Calculated properties

PbGeSi [P-3m1] ((0001) plane strained biaxially by +2.4%, remaining dimensions unchanged) was studied in HSE06, where its DOS within ~0.2 eV of EF equals 0.390 states/eV per atom, its strain energy Es equals 8.566 meV/atom and its mean in-plane stress (negative in compression) equals 1.970 GPa.
ordered Hf0.5Ti2.5Ge2 [P4/m] was studied in r²SCAN, where its DOS within ~0.2 eV of EF equals 0.750 states/eV per atom.
Within BLYP, C15 CaPt2 [Fd-3m] is found to have a DOS within ~0.2 eV of EF of 0.675 states/eV per atom.
Within PBEsol, Ti4CoAg3 [P4/mmm] (remark: doubtful: it relaxed to a cell whose proportions differ from the given one's by over 8%) is found to have a DOS within ~0.2 eV of EF of 1.299 states/eV per atom, a near-EF spin polarization of 1.68 %, a Voigt–Reuss–Hill shear modulus of 33.85 GPa, an isotropic Young's modulus in the Voigt–Reuss–Hill (VRH) scheme of 93.56 GPa, an elastic stiffness constant C11 of 149.2 GPa and an elastic stiffness constant C12 of 115.9 GPa.
L10 NiPt (shear strain of +3% between the [001] and [100] directions) was studied in PBEsol, where its DOS within ~0.2 eV of EF equals 1.593 states/eV per atom, its average band velocity magnitude at EF equals 3.051 10⁵ m/s, its near-EF spin polarization equals -36.70 %, its maximum site-projected spin moment equals 0.627 Bohr magnetons, its strain energy Es equals 5.010 meV/atom and its shearing stress equals 4.090 GPa. Measurements on unstrained Ni0.5Pt0.5 (alloy, Fm-3m) find an ordered moment of 0.28 μB (for Ni, magnetic diffuse neutron scattering).
Within PBEsol, AgCSe3 [R-3c] is found to have a DOS within ~0.2 eV of EF of 0.398 states/eV per atom.
MoTiSe2Te2 [P3m1] (under 1.5 GPa) was studied in LDA, where its DOS within ~0.2 eV of EF equals 0.446 states/eV per atom.
Within PBEsol, Hf3Zr3PdSb2 [P-62m] (+4.5% biaxial strain in the (0001) plane) is found to have a DOS within ~0.2 eV of EF of 0.592 states/eV per atom, a strain energy Es of 57.94 meV/atom and a mean in-plane stress (negative in compression) of 9.288 GPa.
Zr3ZnIn2 [P4/mmm] was studied in SG4, where its DOS within ~0.2 eV of EF equals 0.715 states/eV per atom, its Voigt–Reuss–Hill shear modulus equals 52.22 GPa, its isotropic Young's modulus in the Voigt–Reuss–Hill (VRH) scheme equals 134.6 GPa, its elastic stiffness constant C11 equals 161.0 GPa, its elastic stiffness constant C12 equals 72.46 GPa and its elastic stiffness constant C13 equals 84.80 GPa.
Within PBEsol, Hf2Nb2B3 [C2/m] (+2% biaxial strain in the (001) plane) is found to have a DOS within ~0.2 eV of EF of 0.465 states/eV per atom, a strain energy Es of 10.55 meV/atom and a mean in-plane stress (negative in compression) of 6.015 GPa.
Within PBEsol, Fe4CoSn2 [R-3m] is found to have a DOS within ~0.2 eV of EF of 0.672 states/eV per atom, a near-EF spin polarization of -13.69 % and a maximum site-projected spin moment of 2.450 Bohr magnetons.
Within HSE06, Ti2GaC [R3m] (ε = +2% along [1-100], all other strain components zero) is found to have a DOS within ~0.2 eV of EF of 0.220 states/eV per atom, an average band velocity magnitude at EF of 6.065 10⁵ m/s, a strain energy Es of 5.518 meV/atom and a uniaxial stress (tension positive) of 6.429 GPa.
Within mTASK, SmPt2Zn2 [P4/mmm] (+0.8% equibiaxial strain in (110)) is found to have a DOS within ~0.2 eV of EF of 1.247 states/eV per atom and a near-EF spin polarization of 79.21 %.
Within r²SCAN, B19 MoIr [Pmma] is found to have a DOS within ~0.2 eV of EF of 0.652 states/eV per atom and an average band velocity magnitude at EF of 5.676 10⁵ m/s.
Pd3Cd [Pm-3m] was studied in r²SCAN, where its DOS within ~0.2 eV of EF equals 0.932 states/eV per atom.
Within r2SCAN+SOC, CaAg6Sb2 [P4/mmm] is found to have a DOS within ~0.2 eV of EF of 0.313 states/eV per atom.
NiAu5In4 [C2/m] was studied in TM, where its DOS within ~0.2 eV of EF equals 0.424 states/eV per atom.
Au2CoSn [F-43m] was studied in SCAN, where its DOS within ~0.2 eV of EF equals 0.259 states/eV per atom, its average band velocity magnitude at EF equals 9.407 10⁵ m/s, its near-EF spin polarization equals -9.34 % and its maximum site-projected spin moment equals 1.948 Bohr magnetons.
Mg6MnAs2 [P-62m] (under uniaxial strain of -1.5% in the [0001] direction) was studied in HSE06, where its DOS within ~0.2 eV of EF equals 0.207 states/eV per atom, its near-EF spin polarization equals -77.73 % and its maximum site-projected spin moment equals 4.220 Bohr magnetons.
Au2InBi [Pmmm] was studied in HSE06, where its DOS within ~0.2 eV of EF equals 0.382 states/eV per atom and its average band velocity magnitude at EF equals 11.23 10⁵ m/s.
Ir3Al [I4/mcm] (under 15 GPa) was studied in LAK, where its DOS within ~0.2 eV of EF equals 0.612 states/eV per atom.
Within PBEsol, cubic Laves phase YCo2 ((111) plane strained biaxially by +1.6%, remaining dimensions unchanged) is found to have a DOS within ~0.2 eV of EF of 1.290 states/eV per atom, a near-EF spin polarization of -56.63 %, a maximum site-projected spin moment of 1.130 Bohr magnetons and a mean in-plane stress (negative in compression) of 4.079 GPa.
Within r²SCAN, TiCo2PtSi5 [P3m1] (in the unit cell of TiCo2NiSi5) is found to have a DOS within ~0.2 eV of EF of 0.358 states/eV per atom.
Within HSE06, Al2B3N3P2 [R3m] is found to have a DOS within ~0.2 eV of EF of 0.103 states/eV per atom.